DFT results

hexagonal hafnium diboride by BLYP -> orientation-averaged shear modulus G 214 GPa, isotropic modulus of elasticity E 491 GPa, isotropic Poisson ratio ν 0.148, elastic stiffness coefficient c11 547 GPa, elastic stiffness coefficient c12 72.5 GPa, elastic stiffness coefficient c13 115 GPa [experiment: shear modulus = 223 GPa (ceramic), Young's modulus = 500 GPa (298 K), Poisson's ratio = 0.12 (polycrystal)]
orthorhombic samarium aluminate (SmAlO3) in Pnma by r²SCANh -> orientation-averaged shear modulus G 128 GPa, isotropic modulus of elasticity E 317 GPa, isotropic Poisson ratio ν 0.241, elastic stiffness coefficient c11 322 GPa, elastic stiffness coefficient c12 110 GPa, elastic stiffness coefficient c13 117 GPa [experiment: shear modulus = 123 GPa (perovskite, isotropic aggregate value)]
sapphire (alumina) by optB88-vdW -> orientation-averaged shear modulus G 152 GPa, isotropic modulus of elasticity E 377 GPa, isotropic Poisson ratio ν 0.237, elastic stiffness coefficient c11 466 GPa, elastic stiffness coefficient c12 152 GPa, elastic stiffness coefficient c13 112 GPa [experiment: shear modulus = 163 GPa (ceramic, pore-free), Young's modulus = 400 GPa (rhombohedral, ceramic, 293 K), Poisson's ratio = 0.23 (α), C11 = 497.35 GPa (trigonal, single crystal, 300 K), C12 = 159 GPa (α (sapphire), single crystal), C13 = 110.9 GPa (sapphire, single crystal, 298 K, resonance)]
hexagonal ReB2 in P63/mmc by BEEF-vdW -> orientation-averaged shear modulus G 273 GPa, isotropic modulus of elasticity E 644 GPa, isotropic Poisson ratio ν 0.180, elastic stiffness coefficient c11 636 GPa, elastic stiffness coefficient c12 155 GPa, elastic stiffness coefficient c13 119 GPa [experiment: shear modulus = 273 GPa (hexagonal ReB2 type, 295 K, resonant ultrasound spectroscopy), Young's modulus = 712 GPa, Poisson's ratio = 0.21 (hexagonal ReB2 type, 295 K, resonant ultrasound spectroscopy), C11 = 674 GPa (hexagonal ReB2 type, 295 K, resonant ultrasound spectroscopy), C12 = 192 GPa (hexagonal ReB2 type, 295 K, resonant ultrasound spectroscopy), C13 = 185 GPa (295 K, resonant ultrasound spectroscopy)]
TbPO4 in I41/amd by HSE06 -> orientation-averaged shear modulus G 63.5 GPa, isotropic modulus of elasticity E 166 GPa, isotropic Poisson ratio ν 0.311, elastic stiffness coefficient c11 268 GPa, elastic stiffness coefficient c12 28.7 GPa, elastic stiffness coefficient c13 98.4 GPa
rock-salt BaO in Fm-3m by LDA -> orientation-averaged shear modulus G 39.7 GPa, isotropic modulus of elasticity E 103 GPa, isotropic Poisson ratio ν 0.300, elastic stiffness coefficient c11 153 GPa, elastic stiffness coefficient c12 52.5 GPa, elastic stiffness coefficient c13 52.5 GPa [experiment: shear modulus = 35.55 GPa (rock salt, single crystal, 298 K, Hill average from single-crystal constants, ultrasonic pulse), Poisson's ratio = 0.256 (rock salt, single crystal, 298 K, Hill average from single-crystal constants, ultrasonic pulse), C11 = 125.7 GPa (single crystal, 293 K, ultrasonic), C12 = 50 GPa (experimental value quoted from Madelung's handbook)]
fcc Ca in Fm-3m by LAK -> orientation-averaged shear modulus G 10.0 GPa, isotropic modulus of elasticity E 25.6 GPa, isotropic Poisson ratio ν 0.275, elastic stiffness coefficient c11 23.9 GPa, elastic stiffness coefficient c12 16.5 GPa, elastic stiffness coefficient c13 16.5 GPa [experiment: shear modulus = 7.35 GPa, Young's modulus = 19.5 GPa, Poisson's ratio = 0.31 (fcc, polycrystal), C11 = 27 GPa, C12 = 16 GPa (single crystal)]
MnV2O4 in Fd-3m by RPBE -> orientation-averaged shear modulus G 30.7 GPa, isotropic modulus of elasticity E 86.4 GPa, isotropic Poisson ratio ν 0.407, elastic stiffness coefficient c11 181 GPa, elastic stiffness coefficient c12 143 GPa, elastic stiffness coefficient c13 143 GPa
pyrite-type manganese disulfide by PBE0 -> orientation-averaged shear modulus G 36.8 GPa, isotropic modulus of elasticity E 93.3 GPa, isotropic Poisson ratio ν 0.267, elastic stiffness coefficient c11 118 GPa, elastic stiffness coefficient c12 40.8 GPa, elastic stiffness coefficient c13 40.8 GPa
orthorhombic cobalt monophosphide (CoP) in Pnma by HSEsol -> orientation-averaged shear modulus G 134 GPa, isotropic modulus of elasticity E 335 GPa, isotropic Poisson ratio ν 0.252, elastic stiffness coefficient c11 438 GPa, elastic stiffness coefficient c12 136 GPa, elastic stiffness coefficient c13 107 GPa
K2Ca(CO3)2 in R-3m by HSE06+D3 -> orientation-averaged shear modulus G 24.7 GPa, isotropic modulus of elasticity E 64.6 GPa, isotropic Poisson ratio ν 0.306, elastic stiffness coefficient c11 135 GPa, elastic stiffness coefficient c12 44.2 GPa, elastic stiffness coefficient c13 33.1 GPa
cubic triiron aluminide (Fe3Al) in Fm-3m by revPBE+D3 -> orientation-averaged shear modulus G 87.8 GPa, isotropic modulus of elasticity E 228 GPa, isotropic Poisson ratio ν 0.300, elastic stiffness coefficient c11 235 GPa, elastic stiffness coefficient c12 168 GPa, elastic stiffness coefficient c13 168 GPa [experiment: Young's modulus = 141 GPa (D03, 298 K), C11 = 179 GPa (sound velocities), C12 = 130.61 GPa (DO3)]
chalcopyrite cadmium tin arsenide in I-42d by vdW-DF2 -> orientation-averaged shear modulus G 18.7 GPa, isotropic modulus of elasticity E 48.0 GPa, isotropic Poisson ratio ν 0.282, elastic stiffness coefficient c11 53.1 GPa, elastic stiffness coefficient c12 28.4 GPa, elastic stiffness coefficient c13 28.8 GPa [experiment: Young's modulus = 75 GPa]
pyrochlore Y2Ti2O7 in Fd-3m by PBE0 -> orientation-averaged shear modulus G 113 GPa, isotropic modulus of elasticity E 288 GPa, isotropic Poisson ratio ν 0.269, elastic stiffness coefficient c11 372 GPa, elastic stiffness coefficient c12 126 GPa, elastic stiffness coefficient c13 126 GPa [experiment: C11 = 329.5 GPa (single crystal, resonant ultrasound spectroscopy)]
rutile iron(II) fluoride by PBE0 -> orientation-averaged shear modulus G 35.1 GPa, isotropic modulus of elasticity E 94.7 GPa, isotropic Poisson ratio ν 0.349, elastic stiffness coefficient c11 123 GPa, elastic stiffness coefficient c12 92.8 GPa, elastic stiffness coefficient c13 86.6 GPa [experiment: C11 = 121.1 GPa (298 K), C12 = 98.7 GPa (at 1.5 K), C13 = 88.81 GPa (298 K)]
NaMnF3 in Pnma by HSE06+D3 -> orientation-averaged shear modulus G 29.5 GPa, isotropic modulus of elasticity E 77.3 GPa, isotropic Poisson ratio ν 0.310, elastic stiffness coefficient c11 128 GPa, elastic stiffness coefficient c12 44.4 GPa, elastic stiffness coefficient c13 55.8 GPa
half-Heusler titanium cobalt antimonide by r²SCAN+D4 -> orientation-averaged shear modulus G 86.6 GPa, isotropic modulus of elasticity E 220 GPa, isotropic Poisson ratio ν 0.268, elastic stiffness coefficient c11 295 GPa, elastic stiffness coefficient c12 88.8 GPa, elastic stiffness coefficient c13 88.8 GPa [experiment: Young's modulus = 196 GPa (half-Heusler, polycrystal, spark plasma sintered, PEM)]
orthorhombic dicalcium cuprate (Ca2CuO3) in Immm by RPBE -> orientation-averaged shear modulus G 54.0 GPa, isotropic modulus of elasticity E 137 GPa, isotropic Poisson ratio ν 0.270, elastic stiffness coefficient c11 160 GPa, elastic stiffness coefficient c12 23.0 GPa, elastic stiffness coefficient c13 40.6 GPa
α-niobium dioxide by HSE06 -> orientation-averaged shear modulus G 99.6 GPa, isotropic modulus of elasticity E 263 GPa, isotropic Poisson ratio ν 0.319, elastic stiffness coefficient c11 430 GPa, elastic stiffness coefficient c12 106 GPa, elastic stiffness coefficient c13 176 GPa [experiment: shear modulus = 97.7 GPa (tetragonal, 298 K, Hill average from single-crystal constants, ultrasonic pulse), Poisson's ratio = 0.318 (tetragonal, 298 K, Hill average from single-crystal constants, ultrasonic pulse), C11 = 433 GPa (single crystal, 293 K), C12 = 93 GPa (low-temperature phase (distorted rutile), at low temperature), C13 = 171 GPa (low-temperature phase (distorted rutile), single crystal, low temperature)]
beta-brass (ZnCu) in Pm-3m by AM05 -> orientation-averaged shear modulus G 38.8 GPa, isotropic modulus of elasticity E 106 GPa, isotropic Poisson ratio ν 0.370, elastic stiffness coefficient c11 145 GPa, elastic stiffness coefficient c12 132 GPa, elastic stiffness coefficient c13 132 GPa [experiment: shear modulus = 36.9 GPa (298 K, Hill average of single-crystal elastic constants, ultrasonic), Poisson's ratio = 0.356 (298 K, adiabatic, Hill average of single-crystal elastic constants, ultrasonic), C11 = 129.1 GPa (experiment), C12 = 109.1 GPa (beta-brass, single crystal, 298 K, ultrasonic pulsing); ZnCu (bcc): Young's modulus = 98.067 GPa (polycrystal)]
cubic AlZr3 in Pm-3m by B3LYP -> orientation-averaged shear modulus G 56.1 GPa, isotropic modulus of elasticity E 141 GPa, isotropic Poisson ratio ν 0.260, elastic stiffness coefficient c11 156 GPa, elastic stiffness coefficient c12 69.2 GPa, elastic stiffness coefficient c13 69.2 GPa [experiment: Young's modulus = 135 GPa (L1_2)]
tiemannite (mercury selenide) by vdW-DF3-opt2 -> orientation-averaged shear modulus G 12.0 GPa, isotropic modulus of elasticity E 33.1 GPa, isotropic Poisson ratio ν 0.383, elastic stiffness coefficient c11 55.1 GPa, elastic stiffness coefficient c12 43.1 GPa, elastic stiffness coefficient c13 43.1 GPa [experiment: shear modulus = 14.8 GPa (isotropic average of measured elastic constants), Poisson's ratio = 0.361 (isotropic average of measured elastic constants), C11 = 69 GPa (0 K, 10 MHz ultrasonic pulse-echo), C12 = 51.9 GPa]
zinc-blende indium antimonide by optB86b-vdW -> orientation-averaged shear modulus G 19.4 GPa, isotropic modulus of elasticity E 50.0 GPa, isotropic Poisson ratio ν 0.291, elastic stiffness coefficient c11 56.8 GPa, elastic stiffness coefficient c12 31.4 GPa, elastic stiffness coefficient c13 31.4 GPa [experiment: shear modulus = 22.1 GPa (isotropic average of measured elastic constants), Young's modulus = 61.9 GPa (zincblende, isotropic polycrystal average), Poisson's ratio = 0.298 (isotropic average of measured elastic constants), C11 = 67.2 GPa (single crystal, 298 K, adiabatic), C12 = 35.8 GPa (zincblende)]
scheelite YLF by r²SCAN+D4 -> orientation-averaged shear modulus G 33.8 GPa, isotropic modulus of elasticity E 90.0 GPa, isotropic Poisson ratio ν 0.331, elastic stiffness coefficient c11 128 GPa, elastic stiffness coefficient c12 58.5 GPa, elastic stiffness coefficient c13 66.1 GPa [experiment: shear modulus = 35 GPa (Voigt average of ultrasonic elastic constants), Young's modulus = 75 GPa (tetragonal, single crystal, 300 K), Poisson's ratio = 0.33 (laser rod material), C11 = 121 GPa (ultrasonic), C12 = 60.9 GPa (ultrasonic), C13 = 52.6 GPa (tetragonal, single crystal, 298 K)]
sursassite Mn2Al3Si3O14H3 by r²SCANh -> orientation-averaged shear modulus G 85.7 GPa, isotropic modulus of elasticity E 215 GPa, isotropic Poisson ratio ν 0.256, elastic stiffness coefficient c11 235 GPa, elastic stiffness coefficient c12 95.8 GPa, elastic stiffness coefficient c13 87.8 GPa
PbBrF in P4/nmm by revPBE+D3 -> orientation-averaged shear modulus G 18.3 GPa, isotropic modulus of elasticity E 48.5 GPa, isotropic Poisson ratio ν 0.321, elastic stiffness coefficient c11 72.4 GPa, elastic stiffness coefficient c12 39.4 GPa, elastic stiffness coefficient c13 36.1 GPa
antifluorite beryllium carbide by vdW-DF3-opt2 -> orientation-averaged shear modulus G 236 GPa, isotropic modulus of elasticity E 511 GPa, isotropic Poisson ratio ν 0.0849, elastic stiffness coefficient c11 579 GPa, elastic stiffness coefficient c12 18.2 GPa, elastic stiffness coefficient c13 18.2 GPa [experiment: Young's modulus = 350 GPa (cubic, 293 K), Poisson's ratio = 0.1 (ceramic, 298 K, hot pressed, 92% dense, 90-96% pure)]
monoclinic lanthanum calcium oxyborate (Ca4LaO(BO3)3) in Cm by BEEF-vdW -> orientation-averaged shear modulus G 38.1 GPa, isotropic modulus of elasticity E 99.9 GPa, isotropic Poisson ratio ν 0.312, elastic stiffness coefficient c11 144 GPa, elastic stiffness coefficient c12 55.8 GPa, elastic stiffness coefficient c13 69.8 GPa
bcc niobium by revTPSS -> orientation-averaged shear modulus G 33.7 GPa, isotropic modulus of elasticity E 95.3 GPa, isotropic Poisson ratio ν 0.412, elastic stiffness coefficient c11 258 GPa, elastic stiffness coefficient c12 143 GPa, elastic stiffness coefficient c13 143 GPa [experiment: shear modulus = 37.5 GPa (bcc, polycrystal, 298 K), Young's modulus = 105 GPa (bcc, 298 K), Poisson's ratio = 0.397 (bcc), C11 = 246 GPa (cubic, single crystal, 298 K), C12 = 134.5 GPa (bcc, single crystal, 300 K)]
rock-salt cesium fluoride by vdW-DF-cx -> orientation-averaged shear modulus G 10.7 GPa, isotropic modulus of elasticity E 27.7 GPa, isotropic Poisson ratio ν 0.300, elastic stiffness coefficient c11 48.4 GPa, elastic stiffness coefficient c12 10.4 GPa, elastic stiffness coefficient c13 10.4 GPa [experiment: shear modulus = 9.61 GPa (NaCl structure, polycrystal, 298 K, Voigt-Reuss-Hill average of single-crystal constants, from single-crystal elastic constants), Young's modulus = 25.41 GPa (NaCl structure, polycrystal, 298 K, Voigt-Reuss-Hill average of single-crystal constants, from single-crystal elastic constants), Poisson's ratio = 0.323 (NaCl structure, polycrystal, 298 K, Voigt-Reuss-Hill average of single-crystal constants, from single-crystal elastic constants), C11 = 44.06 GPa (NaCl structure, single crystal, 298 K, adiabatic, ultrasonic), C12 = 13.8 GPa (NaCl structure, single crystal, 298 K, adiabatic, ultrasonic)]
zinc-blende copper(I) chloride in F-43m by vdW-DF3-opt2 -> orientation-averaged shear modulus G 8.01 GPa, isotropic modulus of elasticity E 22.9 GPa, isotropic Poisson ratio ν 0.431, elastic stiffness coefficient c11 62.4 GPa, elastic stiffness coefficient c12 52.3 GPa, elastic stiffness coefficient c13 52.3 GPa [experiment: shear modulus = 8.9 GPa, Young's modulus = 24.8 GPa, Poisson's ratio = 0.396 (zincblende, Hill average from single-crystal stiffnesses, ultrasonic pulse), C11 = 45.4 GPa (single crystal, 300 K), C12 = 36.3 GPa (sphalerite)]
awaruite (Ni3Fe) by r²SCAN+D4 -> orientation-averaged shear modulus G 108 GPa, isotropic modulus of elasticity E 277 GPa, isotropic Poisson ratio ν 0.286, elastic stiffness coefficient c11 304 GPa, elastic stiffness coefficient c12 172 GPa, elastic stiffness coefficient c13 172 GPa [experiment: C11 = 250.8 GPa (rectangular parallelepiped resonance), C12 = 148 GPa (298 K)]